Q: What does r2SCAN give for TaRh in P21/m?
A: The density is 14.91 g/cm^3, the average nearest-neighbor distance ⟨d_NN⟩ is 2.605 Å, the lattice parameter a is 2.831 Å, the cell length b is 4.582 Å, the cell length c is 4.911 Å and the conventional-cell β is 97.03 degrees.

Q: What does TM give for LiVPtCd in F-43m?
A: The formation enthalpy is -0.15 eV/atom.

Task: estimate the PBEsol+D3 result for Hg5PbS3Se3 in P3m1.
Answer: cell volume per atom 27.2 Å3/atom

Task: estimate the mBJ result for Ge2C3 in C2/m.
Answer: median optical excitation energy 5.910 eV

Q: What does rev-vdW-DF2 give for Mo3VS2Se6 in Pm?
A: The formation enthalpy is -0.76 eV/atom.

Task: estimate the r2SCAN+D3(BJ) result for LaClAt2 in R3m.
Answer: formation enthalpy -2.06 eV/atom

Q: What does MACE-MPA-0 (machine-learned potential) give for Cs4IrS4 in C2/m (remark: not the ground state)?
A: The incompressibility is 19 GPa.

Task: estimate the PBEsol result for In2Al3As3P2 in Imm2.
Answer: cell volume per atom 23.8 Å3/atom

Task: estimate the SCAN+rVV10 result for Pb2SnSiP4 in I-4.
Answer: formation enthalpy 0.08 eV/atom

Task: estimate the r2SCAN result for Zr4C2NO in R-3m.
Answer: lattice parameter a 3.286 Å, cell length c 32.40 Å, density 6.889 g/cm^3 and average nearest-neighbor distance ⟨d_NN⟩ 2.305 Å

Task: estimate the r2SCAN+rVV10+SOC result for tetragonal MoB (+1% axial strain in the [001] direction).
Answer: DOS near E_F (about ±0.2 eV) 0.316 states/eV per atom

Task: estimate the PBEsol+SOC result for TiNi3SiGe in P-6m2 (6 GPa).
Answer: DOS near E_F (about ±0.2 eV) 0.699 states/eV per atom

Q: What does HSE06 give for Pb3Hg2S3Te2 in I-4m2?
A: The density is 6.389 g/cm^3, the average nearest-neighbor distance ⟨d_NN⟩ is 2.786 Å, the lattice parameter a is 4.583 Å, the cell length c is 34.01 Å and the average distance from the Pb site to its 4 nearest neighbors is 2.945 Å.

Task: estimate the TASK result for Ta3Cu5 in P4/mmm (biaxially strained by +2.4% in the (001) plane).
Answer: DOS near E_F (about ±0.2 eV) 0.831 states/eV per atom

Q: What does r2SCAN give for Zr3PdSi3 in C2/m?
A: The cell volume per atom is 17.3 Å3/atom.

Task: estimate the PBEsol+DMFT result for HfVSn2S8 in P3m1.
Answer: maximum PM-phase persistent d-shell moment 1.022 Bohr magnetons, largest instantaneous d-shell magnetic moment 1.928 Bohr magnetons and quasiparticle mass renormalization 1.956

Task: estimate the HSE06 result for Pd3IrTe6 in Cm.
Answer: calculated band gap 0.00 eV

Task: estimate the r2SCAN result for AlB2-type ZrB2 in P6/mmm (+1% uniaxial strain along [0001]).
Answer: cell volume per atom 10.3 Å3/atom
In experiments on unstrained ZrB2 (P6/mmm), the volume is 10.18 Å³/atom (diffraction).

Task: estimate the HISS result for AgCo7 in P-6m2.
Answer: DOS near E_F (about ±0.2 eV) 0.261 states/eV per atom, degree of spin polarisation around E_F -25.53 % and maximum site-projected spin moment 2.189 Bohr magnetons

Task: estimate the SOGGA result for La3RuPb in Pm-3m (at the lattice parameters of La3RuSn).
Answer: Poisson's ratio ν_H in the Hill approximation 0.298, longitudinal wave speed c_L in a polycrystal 3.564 km s⁻¹, isotropic aggregate V_S 1.911 km s⁻¹ and Debye temperature Θ_D from the average sound velocity 203.4 K

Q: What does LDA give for HgZn3S4 in P3m1 (biaxially strained by +2% in the (0001) plane)?
A: The average electron effective mass is 0.10 m_e.

Task: estimate the GAM result for PbGeS2 in P4/mmm.
Answer: incompressibility 48 GPa

Q: What does HSE06 give for monoclinic Ba2BiTaO6 (-0.75% axial strain in the [001] direction)?
A: The cell volume per atom is 15.6 Å3/atom.

Task: estimate the LDA result for Au2InSn in P4/mmm (at the lattice parameters of Au2AgSn) (remark: doubtful).
Answer: ⟨v_F⟩ 8.907 10⁵ m/s